DFT results

Q: What does MS2 give for rock-salt SrSe (Fm-3m) (+1.5% uniaxial strain along [001]) (remark: doubtful)?
A: The electron effective mass m* is 0.40 m_0.

Q: What does DFT-PBE give for cubic Pt3Au (Pm-3m)?
A: The near-Fermi-level density of states (DOS, window half-width ≈ 0.4 eV) is 1.060 states/eV per atom.

In the lab, unstrained AgInO2 (3-layer polytype, R-3m) shows a smallest direct gap of 3.0 eV (powder, diffuse reflectance).
Task: estimate the HSE06@PBE result for delafossite AgInO2 (R-3m) (+3.6% biaxial strain in the (0001) plane).
Answer: computed lowest direct bandgap 2.481 eV

Task: estimate the PET-OMat-S+D3(BJ) (machine-learned potential) result for tetragonal ordered GaP0.25As0.25Sb0.5 (I-42m).
Answer: B0 60 GPa

Experimentally, InAs (F-43m) has a shear modulus of 31.4 GPa (zincblende, isotropic polycrystal average), a Young's modulus of 74 GPa, a C11 of 83.29 GPa (single crystal, 293 K), a C12 of 45.26 GPa, a C44 of 39.6 GPa and a Poisson's ratio of 0.3.
Q: What does DFT-PBEsol give for zinc-blende InAs (F-43m)?
A: The Voigt–Reuss–Hill shear modulus is 26.35 GPa, the aggregate Young's modulus Y (VRH) is 68.30 GPa, the elastic constant C11 is 78.46 GPa, the elastic constant C12 is 44.47 GPa, the elastic constant C44 is 35.36 GPa and the isotropic Poisson ratio (VRH) is 0.296.

Task: estimate the DFT-PBE result for tetragonal HfZrCN (P4/mmm).
Answer: near-Fermi-level density of states (DOS, window half-width ≈ 0.2 eV) 0.238 states/eV per atom and average band velocity magnitude at EF 8.446 10⁵ m/s

Q: What does DFT-PBEsol give for rhombohedral ordered Al0.25Sc0.25In0.5N (R3m)?
A: The total (electronic + ionic) dielectric constant is 34.5.

Task: estimate the DFT-PBEsol result for scheelite-type BaWO4 (I41/a).
Answer: elastic constant C44 26.66 GPa, ω_max(Γ) of the simulation cell 916.5 cm^-1, isotropic Poisson ratio (VRH) 0.325, isotropic aggregate VP 3.863 km s⁻¹, transverse acoustic velocity vT in polycrystalline form 1.969 km s⁻¹ and Debye temperature from elastic wave velocities 258.3 K

Task: estimate the PET-OMat-S (machine-learned potential) result for tetragonal MoCoNiCu (I-4m2).
Answer: Voigt–Reuss–Hill shear modulus 71.85 GPa, aggregate Young's modulus Y (VRH) 193.8 GPa, elastic constant C11 261.7 GPa, elastic constant C12 201.4 GPa, elastic constant C13 174.6 GPa and elastic constant C33 294.7 GPa

In the lab, unstrained FeAs2 (Pnnm) shows a band gap of 0.22 eV (298 K).
Q: What does GW (G₀W₀@PBEsol) give for loellingite FeAs2 (-3% uniaxial strain along [100])?
A: The computed Eg is 0.44 eV.

Task: estimate the revTPSS result for CsCl-type ZrOs.
Answer: E_form -0.54 eV/atom

Experimentally, CsCl (Pm-3m) has a band gap of 8.3 eV (CsCl type, mostly low-temperature values).
Q: What does GW (G₀W₀@PBE) give for alpha-CsCl (Pm-3m)?
A: The computed lowest direct bandgap is 7.877 eV.

Measurements on CuAlO2 (delafossite, R-3m) at ambient pressure find a linear thermal expansion coefficient of 4.1 10⁻⁶/K (along c, 298 to 1273 K).
Task: estimate the DFT-PBEsol result for 3R-CuAlO2 (at 8 GPa) (remark: doubtful).
Answer: c-axis coefficient of thermal expansion (CTE) at 300 K 0.518 ppm/K

As measured, BaAlGeH (P3m1) at ambient pressure has a volume of 21.32 Å³/atom (300 K, diffraction).
Q: What does PBE+D3(BJ) give for trigonal BaAlGeH (P3m1) (at 8 GPa)?
A: The cell volume per atom is 18.2 Å^3/atom.

Task: estimate the DFT (r2SCAN) result for cubic Zn2SiO4 (Fd-3m).
Answer: hole effective mass (harmonic mean over directions) 1.137 m_0

Q: What does DFT (LDA) give for tetragonal PbZnSe2 (P-4m2)?
A: The E_form is -0.36 eV/atom.

Q: What does DFT (LDA) give for B2 IrAl (at 5 GPa) (remark: doubtful)?
A: The near-Fermi-level density of states (DOS, window half-width ≈ 0.2 eV) is 0.261 states/eV per atom.

Task: estimate the DFT-PBEsol result for tetragonal RbLiS (P4/nmm).
Answer: hole effective mass (harmonic mean over directions) 1.047 m_0, Voigt–Reuss–Hill shear modulus 16.78 GPa, aggregate Young's modulus Y (VRH) 41.75 GPa, elastic constant C11 54.30 GPa and elastic constant C12 13.20 GPa

In the lab, Nb3Sb (Pm-3n) shows a highest zone-centre phonon of 257 cm⁻¹ (single crystal, 283 K, Raman scattering).
Q: What does DFT-PBEsol give for A15 Nb3Sb (remark: without LO-TO splitting)?
A: The highest optical phonon frequency at Γ is 247 cm^-1.

Task: estimate the PET-OMAD-S (machine-learned potential) result for CdZrO3 (R-3).
Answer: cell volume per atom 13.1 Å^3/atom

Experiment gives unstrained ZnS (F-43m) a highest zone-centre phonon of 277 cm⁻¹ (Raman scattering at room temperature).
Task: estimate the DFT-PBEsol result for wurtzite ZnS (-1% uniaxial strain along [0001]) (remark: without LO-TO splitting).
Answer: highest optical phonon frequency at Γ 344 cm^-1

Q: What does r2SCAN+rVV10 give for rock-salt CaSe (Fm-3m) (+2% biaxial strain in the (001) plane)?
A: The cell volume per atom is 26.8 Å^3/atom.

Task: estimate the AM05 result for tetragonal B3N2P (I-4m2).
Answer: total (electronic + ionic) dielectric constant 9.8

In experiments on ZnSe (wurtzite, P63mc) at ambient pressure, the band gap is 2.79 eV (300 K, direct).
Task: estimate the DFT-PBEsol result for 2H-ZnSe (at 0.5 GPa).
Answer: computed lowest direct bandgap 1.304 eV